Computed values

Compound	Space group	Case	Theory	Calculated band gap E_g [eV]	experiment
2H-WTe2	P63/mmc, hexagonal	at 3 GPa	HSE06 hybrid DFT	1.03	WTe2 (1T' monolayer, Pmn21): band gap = 0.06 eV (monolayer, film, doped, ARPES)